[PBE] AlZnMn₂ (P4/mmm, tetragonal): net magnetic moment μ = 1.26 μB per atom
[revPBE+D3(BJ)] In₂PAs (P-4m2, tetragonal), neutral arsenic vacancy, 32-atom host supercell (remark: doubtful: the moment doesn't fit the electron count, so bands are partly filled on this k-mesh): total magnetization of the cell = 0.789 μB, largest local magnetic moment (spin contribution) = 0.097 μB
[PBE+D3(BJ)] K₃Cl₂Br (Immm, orthorhombic): calculated band-gap energy = 4.90 eV
[PBEsol] GeSi₃(11-20) surface (P3m1, trigonal), film thickness: 5.8 Å, termination: H: E_vac − E_VBM = 5.12 eV
[PBE] lead titanate (Pmm2, orthorhombic), nitrogen substituting for oxygen (site 1 of 3), +0.75% (100) epitaxial strain, dopant fraction 1/18 (remark: doubtful: it includes the strain energy of another functional's geometry): energy of substitution = 4.98 eV
[PBEsol] Sn₃Si₈Ge (P31m, trigonal): density = 3.840 g/cm^3, avg. NN distance rNN = 2.426 Å, a-axis length = 6.982 Å, unit-cell edge length c = 6.694 Å, mean interatomic distance between germanium and its 4 nearest neighbouring atoms = 2.466 Å, mean interatomic distance between silicon and its 4 nearest neighbouring atoms = 2.465 Å
[HSE06@PBE] MoWS₂Te₂ (Cm, monoclinic), 2D sheet, layer number N = 1: CBM depth below vacuum = 3.44 eV
[MACE-MPA-0+D3(BJ) (machine-learned potential)] AlInAs₂ (P3m1, trigonal): average volume per atom = 25.5 Å³/atom
[PBEsol] MnFe3Co4B4 (Amm2): mean interatomic distance between manganese and its 15 nearest neighbouring atoms = 2.441 Å
[rev-vdW-DF2] cotunnite-type barium chloride(001) surface, 9.4 Å thick film (remark: doubtful: it includes the strain energy of another functional's geometry): surface energy per unit area = 0.37 J/m²
[PBEsol] disilicon carbide(100) surface (Imm2, orthorhombic), 9.7 Å thick film: CBM depth below vacuum = 4.80 eV
[HSE06@PBE] GaAlN2 (P3m1), neutral Ga interstitial, 36-atom cell: calculated widest band gap in the vicinity of the Fermi level = 1.596 eV, calculated E_LUMO − E_HOMO = 0.972 eV, total magnetization of the cell = 1 μB, largest local magnetic moment (spin contribution) = 0.138 μB
[r2SCAN] L12 Pd3Fe (Pm-3m): D(E) averaged from about 0.2 eV below to about 0.2 eV above EF = 0.608 states/eV per atom, Fermi velocity averaged over the Fermi surface = 3.934 10⁵ m/s, spin polarization near the Fermi level = -47.99 %, largest local magnetic moment (spin contribution) = 3.480 μB [experiment: ordered moment 3.1 μB (ordered, for Fe)]
[PBEsol] Al₃Ni₂Ru (Cmmm, orthorhombic): calculated band-gap energy = 0.00 eV
[PBEsol] hexagonal niobium disilicide(0001) surface, 8.8 Å thick film: calculated band-gap energy = 0.00 eV [experiment: bulk NbSi2 (P6222): band gap 0 eV (a metal, no gap)]
[PBE] niobium nitride, thin film exposing the (11-20) face, ~9 Å thick: WF = 4.06 eV